Simulation summary

Calculations on MoAl5 in R32 with PET-OMat-S (machine-learned potential) yield a formation energy of -0.23 eV per atom. With rVV10, we obtain for a 2D form of ordered ZrSe0.5Te1.5 in P-3m1, trigonal (1 layer) a formation energy of -0.83 eV per atom. Calculations on LaNiIn in P-62m, hexagonal with HSE (remark: doubtful: it includes the strain energy of another functional's geometry) yield a formation energy of -0.53 eV per atom. Calculations on Mg2GaAl3O8 in R3m with BEEF-vdW (remark: doubtful: it includes the strain energy of another functional's geometry) yield a formation energy of -2.82 eV per atom. Calculations on Hf2ZrO in Pnna, orthorhombic with GGA-PBEsol yield a formation energy of -1.42 eV per atom. With GGA-PBEsol, we obtain for Zr2AuAl2 in C2/m a formation energy of -0.58 eV per atom. Calculations on Cr3W3Os2S8 in P1 with DFT-LDA (remark: doubtful: it includes the strain energy of another functional's geometry) yield a formation energy of -0.45 eV per atom. Calculations on Ir2Co4Pt in Imm2, orthorhombic with OFR2 (remark: doubtful: it includes the strain energy of another functional's geometry) yield a formation energy of 0.02 eV per atom. With LAK, we obtain for Cu2Al2SeTe3 in C2, monoclinic (remark: doubtful: it includes the strain energy of another functional's geometry) a formation energy of -0.48 eV per atom. With GGA-PBEsol, we obtain for PdFeTe2 in P-3m1, trigonal a formation energy of -0.15 eV per atom. With PET-OMat-S (machine-learned potential), we obtain for Sr4Cu2Al3 in C2/m, monoclinic a formation energy of -0.14 eV per atom. Calculations on InFeTa2O8 in Cm, monoclinic with r²SCAN yield a formation energy of -2.53 eV per atom. Calculations on β-molybdenum monoboride with r2SCAN+SOC (remark: doubtful: it includes the strain energy of another functional's geometry) yield a formation energy of -0.51 eV per atom. In experiments on MoB (I41/amd), the formation enthalpy is -104 kJ/mol (at 298 K). With MACE-MPA-0 (machine-learned potential), we obtain for Co4Ni5 in I4/mmm, tetragonal a formation energy of 0.00 eV per atom. With PET-OMat-S (machine-learned potential), we obtain for PtCuAl4 in C2/m, monoclinic a formation energy of -0.54 eV per atom. With PET-OMAD-S (machine-learned potential), we obtain for W2OsTe4 in P-1, triclinic a formation energy of -0.02 eV per atom. With DFT-LDA, we obtain for Ag4Al3 in R3m, rhombohedral (remark: doubtful: it includes the strain energy of another functional's geometry) a formation energy of -0.06 eV per atom. With r²SCAN, we obtain for Sc3NiCu2 in Cmmm, orthorhombic a formation energy of -0.35 eV per atom. Calculations on barium aluminate in Ama2, orthorhombic with SevenNet-l3i5 (machine-learned potential) yield a formation energy of -3.07 eV per atom. In experiments on BaAl2O4 (P63), the formation enthalpy is -2326 kJ/mol. Calculations on VMoSi in P-62m, hexagonal with r2SCAN+SOC (remark: doubtful: it includes the strain energy of another functional's geometry) yield a formation energy of -0.43 eV per atom. With HSE, we obtain for Cu4SnSiTe6 in Cm, monoclinic (remark: doubtful: it includes the strain energy of another functional's geometry) a formation energy of -0.22 eV per atom. Calculations on RuNi8 in I4/mmm with HSE (remark: doubtful: it includes the strain energy of another functional's geometry) yield a formation energy of -0.05 eV per atom. Calculations on Y3RhNi in P21/m, monoclinic with HSE (remark: doubtful: it includes the strain energy of another functional's geometry) yield a formation energy of -0.60 eV per atom. Calculations on TiTa2Ru5Al2 in P4/mmm with GGA-PBEsol yield a formation energy of -0.62 eV per atom.